Formula	Space group	System	Method	Remark	Result	measured
rhombohedral Pb$_3$Cd$_2$S$_2$Se$_3$	R3m	-	DFT-PBEsol	-	lowest optical-branch frequency at the BZ center (negative for an imaginary mode) 34.99 cm^-1	-
monoclinic ordered Ge$_{0.125}$Si$_{0.875}$	Pm	-	hybrid DFT (HSE06)	-	calculated VBM–CBM gap 0.88 eV	-
tetragonal Y$_2$Ag$_3$AuIn$_2$	P$\bar{4}$m2	-	TM	-	cell volume per atom 20.5 Å³ per atom	-
rhombohedral In$_3$GaAlN$_5$	R3m	-	DFT (r2SCAN)	without LO-TO splitting	highest-frequency Γ mode without LO–TO splitting 779 cm^-1	-
tetragonal MgYPd$_2$	P4/mmm	-	PET-OMat-S (machine-learned potential)	without LO-TO splitting	highest-frequency Γ mode without LO–TO splitting 260 cm^-1	-
PbRaSe2	R-3m	-	PET-MAD-S 1.6 (machine-learned potential)	without LO-TO splitting	highest-frequency Γ mode without LO–TO splitting 145 cm^-1	-
scheelite-type yttrium orthovanadate	-	-	DFT-PBEsol	-	compression modulus 154 GPa	bulk modulus = 138 GPa (powder, high-pressure XRD)
monoclinic AlScIn$_2$N$_4$	P2/m	-	PET-OMAD-S (machine-learned potential)	-	cell volume per atom 11.2 Å³ per atom	-
trigonal TaWSe$_3$Te	P3m1	(0001) in-plane biaxial strain of +1.5%	rVV10	-	D(E) averaged from about 0.2 eV below to about 0.2 eV above E$_F$ 0.521 states/eV per atom; strain energy 5.393 meV atom⁻¹; ⟨σ$_∥$⟩ (tension positive) 2.504 GPa	-
Ag8Al	I4/mmm	-	r2SCAN-L	-	calculated VBM–CBM gap 0.00 eV	-
orthorhombic Nb$_3$VNi$_8$	Immm	-	PET-OMat-S (machine-learned potential)	-	G$_{Hill}$ 53.18 GPa; E$_{Hill}$ 146.2 GPa; largest normal-mode wavenumber at the simulation cell's Brillouin-zone center 256.9 cm^-1; ν$_{VRH}$ 0.374; polycrystalline P-wave velocity 5.556 km s⁻¹; transverse wave speed c$_T$ in a polycrystalline solid 2.491 km s⁻¹	-
monoclinic Sc$_4$PAsBi$_2$	P2/m	pressurized to 1.5 GPa	DFT (r2SCAN)	-	longest Sc bond length in the first coordination shell 2.982 Å; ΔV/V$_0$ -1.817 %	-